Crystal, Space group, System, Theory, Remark, Result, measured
InAsO3, R3m, -, HSE06, -, calculated Eg^dir 4.936 eV; harmonic mean of the directional hole effective masses 2.467 m0, -
wurtzite BeO, -, -1% uniaxial strain along [1-100], HISS, -, calculated Eg^dir 10.92 eV, "unstrained BeO (bromellite, P63mc): band gap = 10.2 eV"
beta-As2Te3, R-3m, +0.8% biaxial strain in the (0001) plane, HISS, -, calculated Eg^dir 0.549 eV, unstrained As2Te3 (C2/m): band gap = 1.0 eV (298 K)
Tl3NbO4, Imm2, at 2 GPa, GAM, -, calculated Eg^dir 2.763 eV, -
ordered In0.5Al0.5Sb, P-4m2, at 2 GPa, HSE06, -, calculated Eg^dir 1.473 eV, -
CdZn5Te6, P3m1, on the lattice of MgZn5Te6, r2SCANh, -, calculated Eg^dir 2.046 eV, -
BiAgSeS, P3m1, on the lattice of YAgSeS, PBEsol, doubtful: the gap is so narrow that the bands may be crossed or inverted, calculated Eg^dir 0.310 eV, -
In2GaAl2P5, I-4m2, +0.75% shear strain between [110] and [001], HSE06, -, calculated Eg^dir 2.221 eV, -
RbAgCaH4, I4mm, on the lattice of RbKCaH4, evGW0@r2SCAN, -, calculated Eg^dir 4.156 eV, -
ordered InP0.6As0.4, I-4m2, -, HSE06, -, calculated Eg^dir 0.940 eV, "InP0.6As0.4 (alloy, F-43m): band gap = 0.93 eV (film, 4 K, photoluminescence)"
Hg2InAlCl4, Cm, -, AM05, -, calculated Eg^dir 1.204 eV, -
Mg4ZnS3Se2, R3m, "+1% biaxial strain in the (0001) plane, other dimensions held", optPBE-vdW, -, calculated Eg^dir 2.058 eV, -
Li2HfCl6, P-31m, -, DD-r2SCANH, -, calculated Eg^dir 7.445 eV, -
TePI, P3m1, -, HSE06+D3(BJ), -, calculated Eg^dir 1.282 eV, -
Ga3AlP2Sb2, P3m1, -, HISS, doubtful, calculated Eg^dir 0.472 eV, -
Al6P3AsSb2, P3m1, +0.5% uniaxial strain along [0001], PBEsol, doubtful: the gap is so narrow that the bands may be crossed or inverted, calculated Eg^dir 0.078 eV, -
Fr2NbOF5, I4mm, "-4.5% uniaxial strain along [100], other dimensions held", MS1, -, calculated Eg^dir 4.851 eV, -
Fr5CuO2Po, P4/mmm, +1% uniaxial strain along [110], r2SCAN+rVV10, -, calculated Eg^dir 0.289 eV, -
Cs4BiAsSb4, Fmm2, on the lattice of Fr4BiAsSb4, HSE06, -, calculated Eg^dir 0.820 eV, -
ScIn2AlN4, R-3m, -, HSE06, -, calculated Eg^dir 3.039 eV, -
HgSc4As4Se, R3m, +3% uniaxial strain along [11-20], mTASK, -, calculated Eg^dir 2.220 eV, -
In2Al2PSb3, P3m1, -, HSE06, -, calculated Eg^dir 0.245 eV, -
Mg2ZnCdHf2O8, Imm2, -, HSE06, -, calculated Eg^dir 4.680 eV, -
Mg3Zn3S2Se4, Cm, -, HSE12s, -, calculated Eg^dir 3.194 eV, -